Computed values

| Formula | Space group | Theory | Result | experimental value |
|---|---|---|---|---|
| In$_3$Ni$_2$Y$_2$ | C2/m, No. 12 | r2SCAN | free-carrier plasma frequency 3.74 eV; square root of the mean-square Fermi velocity 3.74 ×10⁵ m/s; ρ$_{0λ}$ product 14.6 ×10⁻¹⁶ Ω m²; lowest Drude plasma frequency 3.47 eV; maximum Drude plasma frequency 3.95 eV; ρλ product along the best axis 13.5 ×10⁻¹⁶ Ω m² | - |
| In$_6$ScCa$_5$ | Immm, No. 71 | r2SCAN | average net Bader charge per Ca atom 1.30 e; average net Bader charge per Sc atom 1.37 e; average net Bader charge per In atom -1.31 e | - |
| CrPd2Pt8 | C2/m | r2SCAN | C11 323 GPa; C12 213 GPa; C13 175 GPa; C22 317 GPa; C23 204 GPa; C33 339 GPa | - |
| MoNi2Pt2 | C2/m | r2SCAN | N(E$_F$) including spin-orbit coupling 0.78 per eV per atom | - |
| Ba2Mg3Pd2 | C2/m | r2SCAN | g(E$_F$) 0.51 per eV per atom | - |
| Rh3Sb | P63/mmc | r2SCAN | average QTAIM atomic volume of Rh 15.0 Å3; average QTAIM atomic volume of Sb 15.7 Å3 | - |
| La2MnZnN | P4/mmm | r2SCAN | magnetic moment 0.00 μB per atom | - |
| Pb$_2$Cd$_2$K$_3$Rb | Pm, No. 6 | r2SCAN | principal component of the electric field gradient at the rubidium site -2.42 ×10²¹ V/m²; asymmetry parameter η of the Rb EFG tensor 0.46; absolute value of eQV_zz/h at the rubidium nucleus 7.82 MHz; highest-frequency Rb NQR line 4.05 MHz; principal component of the electric field gradient at the cadmium site -22.3 ×10²¹ V/m²; asymmetry parameter η of the Cd EFG tensor 0.21 | - |
| C$_{22}$H$_{32}$NiO$_4$P$_2$S$_4$ | P-1, No. 2 | r2SCAN+rVV10 | B/G 1.82; longitudinal speed of sound 3.39 km s⁻¹; sound velocity v$_T$ (shear mode) 1.91 km s⁻¹; v$_m$ 2.13 km s⁻¹; Debye temp. 294 K; κ$_{min}$ 0.87 W/(m·K) | - |
| CuPt | P-6m2, No. 187 | r2SCAN | minimum Pt–Cu interatomic distance 2.66 Å | - |
| CrSiF$_6$ | P-1, No. 2 | r2SCAN+U | shear modulus 24.7 GPa; E-modulus 58.2 GPa; Poisson's ratio 0.18; density ρ 3.43 g/cm3; bulk modulus under hydrostatic loading 26.3 GPa; universal elastic anisotropy index 5.8 | - |
| C$_{18}$H$_{18}$ClNOS | P-1, No. 2 | HSE06 | calculated electronic band gap 3.15 eV | - |
| CdSrGeCl$_6$ | P4$_2$nm, No. 102 | r2SCAN+rVV10 | average electron effective mass 0.85 m_e | - |
| C$_{14}$H$_{12}$Ag$_2$N$_2$O$_4$ | C2/c, No. 15 | r2SCAN+rVV10 | average QTAIM atomic volume of Ag 19.4 Å3; average QTAIM atomic volume of C 8.7 Å3; average QTAIM atomic volume of O 15.0 Å3; average QTAIM atomic volume of N 12.7 Å3; average QTAIM atomic volume of H 6.2 Å3 | - |
| ScCaCsF$_6$ | Imma, No. 74 | r2SCAN + SOC | VB spin splitting 0.00 meV; valence-band spin-splitting coefficient α 0.00 eV Å; conduction-band spin splitting Δ$_c$ 0.00 meV; spin-splitting coefficient α for conduction electrons 0.00 eV Å | - |
| τ7-Al$_3$Fe$_2$Si$_3$ | - | r2SCAN | incompressibility 156 GPa | - |
| Sc3HfIr4 | I4/mmm | r2SCAN | volume per atom 16.9 A^3/atom | - |
| AuZr$_2$B$_2$ | Cmmm, No. 65 | r2SCAN | calculated electronic band gap 0.00 eV | - |
| NiCo$_3$La$_4$ | Pmm2, No. 25 | r2SCAN | average QTAIM atomic volume of La 26.9 Å3; average QTAIM atomic volume of Co 22.0 Å3; average QTAIM atomic volume of Ni 22.2 Å3 | - |
| NpPb$_2$Li$_3$S$_6$ | C2/m, No. 12 | r2SCAN | E$_{hull}$ 50 meV per atom; cohesive energy 3.92 eV per atom; density ρ 5.34 g/cm3; formation enthalpy with spin-orbit coupling -1.180 eV per atom | - |
| D022 VPt3 | I4/mmm | r2SCAN | magnetic moment 0.00 μB per atom | saturation moment per atom 0.025 μB (4.2 K, high-field magnetization to 150 kOe) |
| YZnSi | P63/mmc | r2SCAN | principal component of the electric field gradient at the yttrium site 0.94 ×10²¹ V/m²; asymmetry parameter η of the Y EFG tensor 0.00; principal component of the electric field gradient at the zinc site 2.49 ×10²¹ V/m²; asymmetry parameter η of the Zn EFG tensor 0.00; absolute value of eQV_zz/h at the zinc nucleus 7.36 MHz; highest-frequency Zn NQR line 2.21 MHz | - |
| CsICl$_4$ | C2/c, No. 15 | r2SCAN+rVV10 | average net Bader charge per Cs atom 0.88 e; average net Bader charge per I atom 1.15 e; average net Bader charge per Cl atom -0.51 e | - |
| Sn$_2$CuIr | P-3m1, No. 164 | r2SCAN | C11 153 GPa; C12 100 GPa; C13 78.6 GPa; C33 226 GPa; C44 53.5 GPa; C14 3.9 GPa | - |